r²SCAN+D3(BJ) run on monoclinic H2VO3 (C2/c), non-spin-polarized (remark: doubtful) finished: theoretical band gap Eg = 0.00 eV
r²SCAN+rVV10+SOC run on monoclinic Sr2YScPd4Zn4 (C2/m) finished: theoretical band gap Eg = 0.00 eV
SevenNet-l3i5 (machine-learned potential) run on rhombohedral Ru3CuGa4 (R-3m) finished: Voigt–Reuss–Hill shear modulus = 25.77 GPa, Young's modulus (Voigt–Reuss–Hill average) = 73.29 GPa, elastic stiffness constant C11 = 186.0 GPa, elastic stiffness constant C12 = 147.8 GPa, elastic stiffness constant C13 = 131.9 GPa, elastic stiffness constant C33 = 221.0 GPa
sX-LDA run on trigonal Ti2VSSe5 (P3m1) finished: theoretical band gap Eg = 0.00 eV
DFT (r2SCAN) run on trigonal Ti3Fe3CN5 (P3m1) (remark: doubtful: the run may have ended in a false, metastable or unconverged electronic or spin state) finished: ρ_calc = 6.022 g/cm³, mean nearest-neighbour distance = 2.052 Å, unit cell dimension a = 2.973 Å, length of lattice vector c = 14.17 Å, mean distance d_avg of the 6 nearest atoms from the Fe site = 2.061 Å
DFT (PBEsol) run on tetragonal PdCoAu6 (I4/mmm) finished: volume per atom = 15.9 Å³ per atom
hybrid DFT (HSE06) run on BeCdO2 (I-42d) finished: volume per atom = 10.4 Å³ per atom
DFT (r2SCAN) run on Ag4Cd2Sn2SOTe6 (Cm) finished: formation energy = -0.33 eV atom⁻¹
r²SCAN+SOC run on monoclinic LaC2 (C2/m), using the YC2 cell parameters finished: density of states within about 0.2 eV of the Fermi energy = 0.151 states/eV per atom
hybrid DFT (HSE06) run on tetragonal Ta3VO8 (I-42m) finished: volume per atom = 10.3 Å³ per atom
DFT (PBEsol) run on tetragonal NbMnPt4Al2 (P4/mmm) (remark: not the ground state) finished: volume per atom = 14.8 Å³ per atom
r²SCAN+rVV10 run on rhombohedral Ag6Pd (R-3) finished: density of states within about 0.2 eV of the Fermi energy = 0.268 states/eV per atom
DFT (r2SCAN) run on triclinic Zn4Si3GeO12 (P-1), at p = 5 GPa finished: volume per atom = 8.4 Å³ per atom
LAK run on hexagonal TiMoSeTe3 (P-6m2) finished: density of states within about 0.4 eV of the Fermi energy = 0.422 states/eV per atom
SevenNet-0 (machine-learned potential) run on orthorhombic Pt3Rh2Al (Cmmm), using the Pt3Cu2Al cell parameters finished: compression modulus = 284 GPa
DFT (r2SCAN) run on hexagonal TiPdGe (P-62m), +2% strain applied along the [1-100] axis finished: unit cell dimension a = 6.688 Å, length of lattice vector c = 3.674 Å, ρ_calc = 8.033 g/cm³, mean nearest-neighbour distance = 2.561 Å, shortest Ge nearest-neighbour distance = 2.480 Å, distance from germanium to the furthest atom in its first coordination sphere = 2.745 Å; vs lab value: unstrained TiPdGe (P-62m): a = 6.603, c = 3.7 Å (X-ray diffraction)
DFT (r2SCAN) run on Sc4CoCu3 (P4/mmm) finished: lowest ω_opt(Γ) (< 0 if imaginary) = 79.74 cm-1
HSE12 run on triclinic MgMn2NbO6 (P1) finished: speed of sound (shear waves, polycrystal) = 3.712 km/s, elastic Debye temperature θD = 557.4 K
rev-vdW-DF2 run on monoclinic HfZrSe4 (P2/m), using the ZrTiSe4 cell parameters finished: theoretical band gap Eg = 0.00 eV
DFT (PBEsol) run on hexagonal CdAuP (P63/mmc) (remark: without LO-TO splitting) finished: top zone-centre optical mode = 242 cm-1
DFT-LDA run on Aurivillius-phase BaBi2Ta2O9 (I4/mmm) finished: theoretical band gap Eg = 2.05 eV
r²SCAN+rVV10 run on LaMnSbO6 (P312), -2% biaxial strain in the (0001) plane finished: highest spin moment of any atom = 2.614 μ_B, μ_orb of the most magnetic element = -0.017 μ_B, ΔE vs. the undeformed cell = 10.04 meV per atom, avg. in-plane stress (+ = tension) = -6.218 GPa
EV93 run on monoclinic Mg4Se2I3Br (Cm) finished: hole effective mass mh* harmonically averaged over directions = 0.643 m₀
PBEsol+D3 run on orthorhombic C4H10N2O2 (Pnma) finished: hole effective mass mh* harmonically averaged over directions = 3.140 m₀